First-principles data

formula, space group, case, expt., method, result
tetragonal AgZn2AlTe4, #121, -, -, r²SCAN, elastic shear modulus 21 GPa; elastic modulus (E) 56 GPa
cubic Sc3CdN, #221, (310) face, -, r²SCAN, surface energy 1.79 J m-2
orthorhombic Ba(ClO3)2, #43, -, -, r²SCAN, magnetic moment per atom 0.00 μB per atom
tetragonal Cu3SiO4, #121, -, -, r2SCAN+U+rVV10, E_form -1.48 eV/atom
MnPd3Cu4, R-3m, -, -, r²SCAN, cell volume per atom 13.3 Å^3/atom
tetragonal La2ZnSb4, #115, -, -, r2SCAN+rVV10, bulk modulus B 62 GPa
trigonal KScSiO4, #159, -, -, a fit to the RPA's screening (on r2SCAN's bands), range-separation parameter 1.32 Å⁻¹
hexagonal Sc2AsSe, #194, -, -, the RPA on the rivals' mixture (on r2SCAN's orbitals), RPA energy relative to competing phases -9 meV atom⁻¹
Ni3Rh4, I4/mmm, (103) surface, -, r²SCAN, surface energy 2.27 J m-2
cubic Ga8Sb7P, #216, (110) face, -, r²SCAN, surface energy 0.55 J m-2
tetragonal Ti3Ge, #82, "u: 4.1, double counting: fixed, bands: r2scan, kelvin: 600", -, "r2SCAN+DMFT at 600 K with U = 4.1 eV and a fixed double counting, paramagnetic", DMFT spectral gap in the paramagnetic state 0.0 eV; DMFT mass enhancement 1/Z 1.21; Sommerfeld parameter γ per f.u. in dynamical mean-field theory (DMFT) 11.0 mJ/(mol K²); maximum persistent local magnetic moment along one axis in the paramagnetic state (DMFT) 0.16 μB; largest equal-time local moment along one axis in DMFT 1.63 μB
Bi, C2/m, -, -, r2SCAN+rVV10, magnetic moment per atom 0.00 μB per atom
cubic Fe2CoSn, #216, -, -, r²SCAN, bulk modulus B 154 GPa
HoCoAl2, Cmcm, -, -, r²SCAN, E_form -0.51 eV/atom
tetragonal V5Ge2B, #140, -, -, r²SCAN, bulk modulus B 202 GPa
orthorhombic V3N2, #31, -, -, r²SCAN, magnetic moment per atom 0.00 μB per atom
monoclinic Ag3AlF6, #12, -, -, r2SCAN+rVV10, cell volume per atom 12.6 Å^3/atom
triclinic Ca4Fe9O17, #1, -, -, r2SCAN+U, elastic shear modulus 58 GPa; elastic modulus (E) 153 GPa
ThRu2Ge2, I4/mmm, (001) surface, -, r²SCAN, surface energy 1.34 J m-2
Ti2Sn3O10, Cmm2, (100) surface, -, r²SCAN, surface energy 1.05 J m-2
tetragonal TbCr4Al8, #139, (001) face, -, r²SCAN, surface energy 1.73 J m-2
rocksalt GaN, -, -, -, derived from the RPA on a second structure type (on r2SCAN's orbitals), abs(ΔE_RPA) relative to the zincblende (ZB) phase 464 meV atom⁻¹
monoclinic Th3Sn2N2, #12, -, -, r2SCAN+rVV10, E_form -1.37 eV/atom
rhombohedral Ag3AuS2, #166, -, Ag3AuS2 (P4132): volume = 19.13 Å³/atom (diffraction), r2SCAN+rVV10, cell volume per atom 24.9 Å^3/atom
BiMn2SbO6, Pnma, -, -, r2SCAN+U, calculated band gap 1.33 eV
chalcopyrite CuAlS2, #122, (101) face, -, r²SCAN, surface energy 0.63 J m-2
tetragonal PbSiO4, #82, -, -, HSE, calculated band gap 3.46 eV
rhombohedral TaS, #166, -, TaS (phase not stated): density = 9.2 g/cm³, r2SCAN+rVV10, mass per unit volume 9.29 g cm⁻³; energy above the convex hull of competing phases 125 meV atom⁻¹; E_coh 6.65 eV/atom; N(EF) 0.25 per eV per atom
triclinic Sr2WO5, #1, -, "Sr2WO5 (Pna21): band gap = 4.0 eV (powder, UV-vis diffuse reflectance)", G0W0 with spin-orbit coupling, calculated band gap 4.90 eV
monoclinic Mg8V5O16, #12, -, -, r²SCAN, maximum local magnetic moment 1.39 μB; saturation magnetisation μ_0M_s 0.00 T; min(E_non-FM) − EFM -45 meV per magnetic atom
rhombohedral Cs2NaAl3F12, #166, -, -, r²SCAN, E_form -3.67 eV/atom
tetragonal CdGaAlS4, #82, -, -, r2SCAN+rVV10, magnetic moment per atom 0.00 μB per atom